DFT results

DFT-PBEsol gives K2S2O5 (P2_1/m) a mean atomic volume of 17.7 A^3/atom. Experimentally, it has a volume of 17.50 Å³/atom (diffraction).
optB86b-vdW predicts that V2MoSi2 (P4/mbm) has a mean atomic volume of 13.5 A^3/atom.
PET-OMAD-S (machine-learned potential) gives Hf3ZrCN3 (Pmm2) a mean atomic volume of 11.7 A^3/atom.
PET-MAD-S 1.6 (machine-learned potential) predicts that CuPb2As3 (Cc) (+1.5% biaxial strain in the (010) plane) has a mean atomic volume of 28.0 A^3/atom.
MACE-MPA-0 (machine-learned potential) gives SrInClBr2 (P2_1/m) (+1.2% biaxial strain in the (001) plane) a mean atomic volume of 37.4 A^3/atom.
DFT-r2SCAN predicts that ordered Ga2Te0.5Se2.5 (P1) has a mean atomic volume of 26.2 A^3/atom.
DFT-HSE06 predicts that V2SiMoC4 (P3m1) has a mean atomic volume of 11.3 A^3/atom.
DFT-r2SCAN gives NbPd2 (Immm) (at 6 GPa) a mean atomic volume of 15.2 A^3/atom.
DFT-HSE06 predicts that Pd4S (P-421c) (+2% uniaxial strain along [110]) has a mean atomic volume of 14.9 A^3/atom.
HISS predicts that VMnAl2 (F-43m) (-3% uniaxial strain along [110]) has a mean atomic volume of 12.5 A^3/atom.
SCAN+rVV10 predicts that RbCsMgBrCl3 (I4mm) (+3% biaxial strain in the (001) plane) has a mean atomic volume of 31.6 A^3/atom.
optB88-vdW gives MgPt2In (I4/mmm) (-3% biaxial strain in the (001) plane) a mean atomic volume of 16.6 A^3/atom.
r2SCAN+SOC gives Sr4Pt (P2/m) a mean atomic volume of 46.3 A^3/atom.
DFT-HSE06 gives K4Cu4SeS3 (Imm2) (+1.2% biaxial strain in the (010) plane) a mean atomic volume of 23.1 A^3/atom.
DFT-r2SCAN predicts that MgCu2O3 (Pmmn) has a mean atomic volume of 10.0 A^3/atom. Measurements on MgCu2O3 (Pmmn) find a volume of 9.94 Å³/atom (diffraction).
r2SCAN+SOC gives MgY2Ag (Fm-3m) a mean atomic volume of 25.6 A^3/atom.
DFT-HSE06 predicts that KAuS3 (C2/c) has a mean atomic volume of 29.8 A^3/atom.
DFT-PBEsol predicts that Sn2PbZnSeTe3 (Amm2) has a mean atomic volume of 29.6 A^3/atom.
DFT (LDA) gives Rh3As2 (P-3m1) a mean atomic volume of 15.1 A^3/atom.
MACE-MPA-0 (machine-learned potential) predicts that Ce2TeH4 (R-3m) has a mean atomic volume of 15.3 A^3/atom.
DFT (LDA) predicts that KPt2Se3 (R-3m) has a mean atomic volume of 24.1 A^3/atom.
DFT-r2SCAN predicts that Zr2Cd3 (P4/nmm) has a mean atomic volume of 21.4 A^3/atom.
PET-OMat-S+D3(BJ) (machine-learned potential) predicts that ordered Mg1.5Zn0.5SnO4 (P-3m1) has a mean atomic volume of 12.1 A^3/atom.
PBEsol+D3(BJ)-ATM gives AgBaIrH6 (F-43m) a mean atomic volume of 11.2 A^3/atom.
r2SCAN+D3(BJ) predicts that 1T-HfSe2 (+0.5% uniaxial strain along [0001]) has a mean atomic volume of 25.2 A^3/atom.
DFT-HSE06 gives La2NiN2 (I4/mmm) a mean atomic volume of 16.9 A^3/atom.
DFT-HSE06 predicts that Cd6S3Se2Te (P3m1) has a mean atomic volume of 28.2 A^3/atom.
DFT-HSE06 gives ordered Hf0.25Zr0.5Ti0.25N (P-6m2) a mean atomic volume of 11.2 A^3/atom.
GFN1-xTB (tight binding) predicts that B2NP (Pmc2_1) (+1.2% biaxial strain in the (001) plane) has a mean atomic volume of 9.0 A^3/atom.
BLYP gives Ag3Au2Zn (P4/mmm) a mean atomic volume of 19.2 A^3/atom.
GFN1-xTB (tight binding) predicts that Co3NiSi8 (Pm-3m) (+3% biaxial strain in the (110) plane) has a mean atomic volume of 14.2 A^3/atom.
DFT (LDA) predicts that Rh2CuAl (P4/mmm) has a mean atomic volume of 12.6 A^3/atom.